Calculated properties

Q: What does HSE06 give for PbFCl-type lanthanum fluorosulfide?
A: The calculated bandgap energy is 2.4 eV.
In the lab, it shows a band gap of 2.8 eV (optical absorption edge).

Q: What does r2SCAN give for HfTi2 (No. 191)?
A: The maximum atomic magnetic moment μ_max is 0.71 μB, the saturation magnetisation μ_0M_s is 0.00 T, the abs(P(E_F)) is 0.0 % and the ferromagnetic stabilization energy relative to the lowest competing magnetic order is -15 meV per magnetic atom.